Formula, Space group, Case, Theory, Remark, Result, measured
NbSSe, -, "sheet, -3% biaxial strain in its plane", DFT (LDA), -, "near-Fermi-level density of states (DOS, window half-width ≈ 0.2 eV) 0.879 states/eV per atom; ΔE vs. the undeformed cell 27.37 meV per atom; average in-plane stress σ_2D (+ tensile, − compressive) -4.640 N/m", -
TiGe2TaO6, "Fm-3m, no. 225", P = 16 GPa, DFT-PBE, -, "near-Fermi-level density of states (DOS, window half-width ≈ 0.2 eV) 0.403 states/eV per atom", -
BiMnTe3, "C2/m, no. 12", under +3% shear between [001] and [010], rev-vdW-DF2, doubtful, "near-Fermi-level density of states (DOS, window half-width ≈ 0.2 eV) 0.270 states/eV per atom", -
SnSiGe2, R3m, "+2% biaxial strain in the (10-10) plane, other dimensions held", PW91, -, "near-Fermi-level density of states (DOS, window half-width ≈ 0.2 eV) 0.047 states/eV per atom", -
Co2TaTi, "P4/mmm, no. 123", -, DFT-r2SCAN, -, "near-Fermi-level density of states (DOS, window half-width ≈ 0.2 eV) 0.759 states/eV per atom; mean carrier speed at the Fermi energy 2.808 10⁵ m/s", -
NbCrB7C, Pm, -, DFT (LDA), -, "near-Fermi-level density of states (DOS, window half-width ≈ 0.2 eV) 0.135 states/eV per atom", -
In3Mg, "Pm-3m, no. 221", -, DFT (LDA), -, "near-Fermi-level density of states (DOS, window half-width ≈ 0.2 eV) 0.372 states/eV per atom; mean carrier speed at the Fermi energy 12.94 10⁵ m/s", -
α-Ti, "P63/mmc, no. 194", -, DFT-PBEsol, -, "near-Fermi-level density of states (DOS, window half-width ≈ 0.2 eV) 1.067 states/eV per atom; mean carrier speed at the Fermi energy 2.747 10⁵ m/s; directionally averaged bare plasma frequency 3.929 eV; intraband plasma frequency ω_p (E ∥ ab) 3.900 eV; Drude ħω_p (c-axis component) 3.989 eV; ρ_0λ averaged over transport directions 11.41 10⁻¹⁶ Ω m²", plasma energy = 2.52 eV (Drude fit by eye to infrared optical constants)